First-principles data

Within r²SCAN, Pt2NiGe [Fmmm] (element: Ge) is found to have an average screening contribution to the Ge 3d5/2 shift of -0.27 eV. Within r²SCAN, for the best-conducting or the mean polarisation, Zr2PtGa2 intermetallic [P4/mbm, No. 127] is found to have a lowest plasmon excitation energy (polarization-averaged or polarized along the best-conducting direction) of 15.09 eV. Within HSE06 with spin-orbit coupling, BiCd4O(BO3)3 [Cm, No. 8] is found to have a single-axis share of the spin texture at the conduction band minimum in HSE06 of 95 %, a HSE06 spin-splitting energy ΔE at the CBM of 60 meV, a HSE06+SOC band gap of 3.31 eV, a VB-edge spin splitting Δv from HSE06 of 15 meV, a HSE06 Rashba coefficient αR at the CBM of 0.68 eV Å and an overall single-axis fraction of the CBM spin texture (HSE06) of 82 %. Within G0W0 with spin-orbit coupling, the mercury aluminum oxide HgAl2O4 [Fd-3m, No. 227] is found to have a theoretical bandgap of 3.6 eV. KGaSi [P63/mmc] was studied in r²SCAN, where its D_calc equals 2.81 g/cm^3, its decomposition energy ΔEd (compound minus competing phases) equals -31 meV per atom and its cohesive energy per atom equals 2.98 eV atom⁻¹. the strontium rhodium arsenide SrRhAs [P213, No. 198] was studied in linear response in PBEsol, where its λep equals 0.26. Within PBEsol, quasi-harmonic to first order, Cu2ZnGa intermetallic [P-3m1, No. 164] is found to have a linear thermal expansivity α averaged from 300 K to 1000 K using the PBEsol functional of 16.7 ppm/°C, a direction-averaged linear CTE at room temperature from PBEsol of 16.1 ppm/°C, an average Grüneisen parameter at room temperature (PBEsol) of 1.96 and a PBEsol temperature derivative of pressure at constant volume at room temperature of 5.77 MPa/K. the yttrium iridium germanide Y2IrGe2 [C2/m, No. 12] was studied in r²SCAN+rVV10, where its D_calc equals 8.35 g/cm^3, its decomposition energy ΔEd (compound minus competing phases) equals -8 meV per atom, its cohesive energy per atom equals 5.91 eV atom⁻¹ and its N(EF) equals 0.38 per eV per atom. Within PBEsol, Li3PdTl2 intermetallic [P4/mmm, No. 123] is found to have a resistivity ρ at 300 K of 12 micro-ohm cm. Within r²SCAN, at 300 K with vibrations, β-Eu2SiO4 is found to have a vibrationally corrected r²SCAN volume at room temperature of 14.01 Å³/atom. In the lab, Eu2SiO4 (Pnma) shows a volume of 14.10 Å³/atom (diffraction). Within PBE, CsTlPo4 [P4/mmm, No. 123] is found to have a magnetization M of 0.0 μ_B/atom. the bismuth thorium nitride BiTh2N2 [I4/mmm, No. 139] (wavelength: 633, thickness: 10) was studied in PBEsol, for the best-conducting or the mean polarisation, where its lowest plasmon excitation energy (polarization-averaged or polarized along the best-conducting direction) equals 1.54 eV. TiOBr2 [Imm2, No. 44] was studied in HSE06, where its theoretical bandgap equals 2.7 eV. Within r²SCAN, averaged at 300 K, InOI [Pca21] is found to have a direction-averaged hole mass of 1.36 mₑ. LiVIrIn intermetallic [F-43m, No. 216] was studied in r²SCAN, of the electrons alone, at long wavelengths, where its refractive index n equals 5.780 and its double refraction equals 0.000. Within r²SCAN+rVV10, La2In2Br [P63/mmc] is found to have a formation enthalpy of -1.0 eV atom⁻¹. Within r²SCAN, of the electrons alone, at long wavelengths, KNaSe2S [P21, No. 4] is found to have a double refraction of 0.883 and a refractive index n of 2.399. the rubidium dysprosium copper selenide RbDy2CuSe4 [Cmcm, No. 63] was studied in r²SCAN, where its D_calc equals 6.25 g/cm^3 and its decomposition energy ΔEd (compound minus competing phases) equals -21 meV per atom. Within a calculation of effective masses (r²SCAN on HSE06+D3's structure, without spin-orbit coupling), InTeI [Pnnm, No. 58] is found to have a direction-averaged hole mass of 1.08 mₑ, an electron DOS mass of 0.23 mₑ, an electron effective mass in the lightest direction of 0.19 mₑ, a largest principal value of the conduction-band effective mass tensor of 0.34 mₑ, an energy separation to the next conduction band at the CBM of 0.66 eV and a DOS effective mass md* for holes of 1.78 mₑ. Within r²SCAN, the potassium indium fluoride KIn2F7 [Cmmm, No. 65] is found to have a volume of 15 Å³/atom. In experiments on KIn2F7 (P21/m), the volume is 14.44 Å³/atom (diffraction). Within r²SCAN, PbBiO2Cl [I4mm, No. 107] is found to have a D_calc of 8.19 g/cm^3 and a decomposition energy ΔEd (compound minus competing phases) of 12 meV per atom. Measurements on PbBiO2Cl (perite, Cmcm) find a density of 8.16 g/cm³. Within r²SCAN+rVV10, Li3HSe [P63/mmc] is found to have a volume of 12 Å³/atom. the potassium hafnium nitride KHf2N3 [I4/mmm, No. 139] was studied in PBE, where its electron effective mass in the lightest direction equals 0.214 mₑ, its largest principal value of the conduction-band effective mass tensor equals 10.642 mₑ, its electron DOS mass equals 0.693 mₑ, its energy separation to the next conduction band at the CBM equals 1.55 eV, its effective hole mass mh* along the direction of smallest mass equals 0.46 mₑ and its hole effective mass in the heaviest direction equals 1.394 mₑ. Within r²SCAN, HfWSi [F-43m] is found to have a volume of 20 Å³/atom.